Calculated properties

evGW@r²SCAN predicts that La2Sn2O7 (Fd-3m) has a theoretical largest gap near E_F of 5.256 eV and a theoretical electronic gap between occupied and empty levels of 5.256 eV. In the lab, La2Sn2O7 (Fd-3m) shows a band gap of 4.5 eV (pyrochlore).

DFT-HSE06 predicts that a Ge substitutional on P in Al6N5P (P31m) (sublattice concentration 1/6) has a theoretical largest gap near E_F of 2.571 eV, a theoretical electronic gap between occupied and empty levels of 0.000 eV, a net magnetic moment of the simulation cell (spin only) of 1 Bohr magnetons and a maximum local spin moment of 0.319 Bohr magnetons.

DFT-r2SCAN predicts that Li substituting for Cd in CdZn4Te5 (Cm) (1 in 5) has a theoretical largest gap near E_F of 1.698 eV and a theoretical electronic gap between occupied and empty levels of 0.000 eV.

HISS gives a neutral Cu interstitial in LaSc3O6 (R3) (40-site supercell) a theoretical largest gap near E_F of 3.774 eV, a theoretical electronic gap between occupied and empty levels of 1.736 eV, a net magnetic moment of the simulation cell (spin only) of 1 Bohr magnetons and a maximum local spin moment of 0.315 Bohr magnetons.

DD-r²SCANH gives POF (P2_1) a theoretical largest gap near E_F of 7.590 eV and a theoretical electronic gap between occupied and empty levels of 7.590 eV.

SOGGA11 gives a neutral As vacancy (7-fold site) in Ba2Cd2As3 (C2/m) (42-atom cell) (remark: doubtful: the moment doesn't fit the electron count, so bands are partly filled on this k-mesh) a theoretical largest gap near E_F of 0.314 eV and a theoretical electronic gap between occupied and empty levels of 0.000 eV.

PBE0 gives MgS (Pmmn) a theoretical largest gap near E_F of 5.163 eV and a theoretical electronic gap between occupied and empty levels of 5.163 eV.

mBEEF predicts that ZnMn3O7 (R-3) (remark: not the ground state) has a theoretical largest gap near E_F of 1.975 eV and a theoretical electronic gap between occupied and empty levels of 1.975 eV.

DFT-HSE06 predicts that RaThN2 (P6_3/mmc) has a theoretical largest gap near E_F of 1.216 eV and a theoretical electronic gap between occupied and empty levels of 1.216 eV.

DFT-HSE06 gives a Si substitutional on Ga (site 2 of 2) in InGa3As4 (I-42m) (sublattice concentration 1/12) a theoretical largest gap near E_F of 0.851 eV and a theoretical electronic gap between occupied and empty levels of 0.000 eV. In the lab, In0.25Ga0.75As (alloy, F-43m) shows a band gap of 1.18 eV (film, strained on GaAs, optical measurement).

N12-SX predicts that a Mn substitutional on Te in hexagonal GaTe (P6_3/mmc) (sublattice concentration 1/16) has a theoretical largest gap near E_F of 0.535 eV, a theoretical electronic gap between occupied and empty levels of 0.535 eV, a net magnetic moment of the simulation cell (spin only) of 3 Bohr magnetons and a maximum local spin moment of 3.732 Bohr magnetons. Measurements on GaTe (P63/mmc) find a smallest direct gap of 1.45 eV (film, optical transmission).

r²SCAN+D3(BJ) gives a neutral Cl vacancy (4-fold site) in Cs2AgCl7 (C2/m) (30-atom cell) a theoretical largest gap near E_F of 0.929 eV and a theoretical electronic gap between occupied and empty levels of 0.000 eV.